Computed values

Crystal	Space group	System	experimental value	Functional	Remark	Result
Ga4AsP3	P-43m, no. 215	uniaxially strained by -2.4% along [110]	-	DFT (PBE)	-	ρ_calc 4.369 g cm⁻³; mean nearest-neighbour (NN) spacing 2.383 Å; shortest As nearest-neighbour distance 2.433 Å; d_max from As to its first coordination shell 2.451 Å; average lateral strain 0.515 %
Cu2Ag4GaSi	R-3m	-	-	SevenNet-l3i5 (machine-learned potential)	without LO-TO splitting	highest phonon wavenumber at q = 0 (without LO–TO splitting) 193 1/cm
In2SeS	P21/m, no. 11	-	-	PBE+D3(BJ)	without LO-TO splitting	highest phonon wavenumber at q = 0 (without LO–TO splitting) 284 1/cm
YLuO3	P3m1, no. 156	-	-	PET-MAD-S 1.6 (machine-learned potential)	-	atomic volume 13.1 Å^3/atom
IrCoSi2	P21	-	-	DFT (PBEsol)	-	atomic volume 12.0 Å^3/atom
titanium dioxide-II	-	+0.5% (010) biaxial strain	TiO2 (Pbcn): a = 4.531, b = 5.501, c = 4.906 Å (powder, on the paper's own axes); unstrained TiO2 (α-PbO2 type, Pbcn): density 4350 kg/m³, or 4.35 g/cm³ (theoretical density from unit cell)	DFT (PBEsol)	-	unit-cell parameter a 4.564 Å; cell length b 5.470 Å; unit-cell edge length c 4.910 Å; ρ_calc 4.327 g cm⁻³; mean nearest-neighbour (NN) spacing 1.875 Å; shortest Ti nearest-neighbour distance 1.875 Å
NbSiO4	Cmmm, no. 65	-	-	DFT (PBE)	-	lowest optical phonon frequency at Γ (imaginary shown as negative) 162.4 1/cm
Mg4ScNbO8	I-4, no. 82	-	-	DFT-LDA	doubtful	mh* (harmonic average over directions) 5.464 m₀
InSbSeTe2	R3m, no. 160	-	-	PET-OMat-S+D3(BJ) (machine-learned potential)	-	formation energy from the elements -0.26 eV per atom
Pb2ZrSnO6	I4mm, no. 107	-0.5% (001) biaxial strain	-	DFT (PBE)	-	atomic volume 14.5 Å^3/atom
Sn3TeSe5	P31m, no. 157	-	-	PET-MAD-S 1.6 (machine-learned potential)	-	atomic volume 29.1 Å^3/atom
Si7C	P-43m	+1.6% biaxial strain in the (111) plane	-	PET-OMat-S (machine-learned potential)	-	total energy per atom referenced to zero strain 6.385 meV per atom; ⟨σ∥⟩ (tension positive) 3.579 GPa
In2PSb	P3m1, no. 156	-	-	DFT-LDA	-	unit-cell parameter a 4.319 Å; unit-cell edge length c 7.145 Å; ρ_calc 5.499 g cm⁻³; mean nearest-neighbour (NN) spacing 2.595 Å; shortest P nearest-neighbour distance 2.528 Å; d_max from P to its first coordination shell 2.600 Å
InGa4As2Sb3	R3m, no. 160	+2% (0001) biaxial strain	-	DFT (PBEsol)	-	electronic DOS in a window of about ±0.2 eV centered on the Fermi energy 0.036 states/eV per atom; total energy per atom referenced to zero strain 7.593 meV per atom; ⟨σ∥⟩ (tension positive) 2.228 GPa
In3Ga2As5	I-4m2, no. 119	-0.5% (100) biaxial strain	-	DFT (PBE)	-	unit-cell edge length c 29.98 Å; ρ_calc 5.272 g cm⁻³; mean nearest-neighbour (NN) spacing 2.585 Å; shortest Ga nearest-neighbour distance 2.520 Å; d_max from Ga to its first coordination shell 2.533 Å; strain component in the direction normal to (100) 0.327 %
GeSi4C5	P3m1, no. 156	-	-	PET-OMat-S (machine-learned potential)	without LO-TO splitting	highest phonon wavenumber at q = 0 (without LO–TO splitting) 905 1/cm